| Formula | Space group | Case | Functional | Remark | Result | expt. |
|---|---|---|---|---|---|---|
| trigonal In2GaAs2Sb | P3m1, No. 156 | - | optB88-vdW | - | computed band gap 0.00 eV | - |
| trigonal Zr2CN | P-3m1, No. 164 | 1:1 superlattice | optB88-vdW | - | volume 12.8 Å³ per atom | - |
| hexagonal LaThAg4 | P6/mmm, No. 191 | 1:1 superlattice | AM05 | - | volume 22.6 Å³ per atom | - |
| GeBi2SeTe3 | - | nanosheet | LDA | doubtful | ionization energy 4.95 eV | - |
| MoSSe | - | sheet | HSE06 | doubtful | ionization energy 6.39 eV | - |
| tetragonal NaMgSb | P4/nmm, No. 129 | - | PBEsol | - | density 3.465 g/cm³; mean distance to the nearest neighbour 2.980 Å; lattice constant a 4.611 Å; lattice constant c 7.623 Å; mean distance from Sb to its 9 nearest neighbours 3.148 Å | a = 4.653 Å |
| trigonal CoNiSSe | P3m1, No. 156 | 3:3 superlattice | PBE | - | formation energy -0.21 eV per atom | - |
| VAsBr | - | nanosheet, bilayer, 0° twist, As atop Br | LDA | doubtful | work function 4.39 eV | - |
| Ta2MoCo | Fm-3m | - | LDA | - | density of states within about 0.4 eV of the Fermi level 0.821 states/eV per atom; spin polarisation near the Fermi level 15.76 %; largest spin moment on one atom 0.771 μB | - |
| hexagonal SnSb | P6/mmm, No. 191 | 3:3 superlattice | r²SCAN | - | density 7.104 g/cm³; mean distance to the nearest neighbour 3.066 Å; lattice constant a 3.248 Å; lattice constant c 18.45 Å; mean distance from Sn to its 8 nearest neighbours 3.202 Å; mean distance from Sb to its 8 nearest neighbours 3.208 Å | SnSb (phase not stated): density 6.94 g/cm³ |
| cubic Mg2LiAu | Fm-3m, No. 225 | 1:1 superlattice | SevenNet-l3i5 (machine-learned potential) | - | formation energy -0.47 eV per atom | - |
| PbI2 | - | nanosheet, bilayer, parallel stacking, I over I | LDA | - | ionization energy 6.24 eV | - |
| tetragonal Y2PtAuZn2 | P4mm, No. 99 | 2:2 superlattice | PET-OMAD-S (machine-learned potential) | - | volume 19.1 Å³ per atom | - |
| MgSiS3 | - | nanosheet, 180°-twisted bilayer, S-on-S stacking | LDA | doubtful | work function 5.19 eV | - |
| hexagonal CoPd | P-6m2, No. 187 | 1:1 superlattice | PBEsol | doubtful | density of states within about 0.4 eV of the Fermi level 1.096 states/eV per atom; spin polarisation near the Fermi level -71.61 % | - |
| monoclinic ScGaAlBP4 | Pm, No. 6 | 1:1 superlattice | PBE | - | mean distance from Ga to its 4 nearest neighbours 2.379 Å; mean distance from Sc to its 4 nearest neighbours 2.573 Å | - |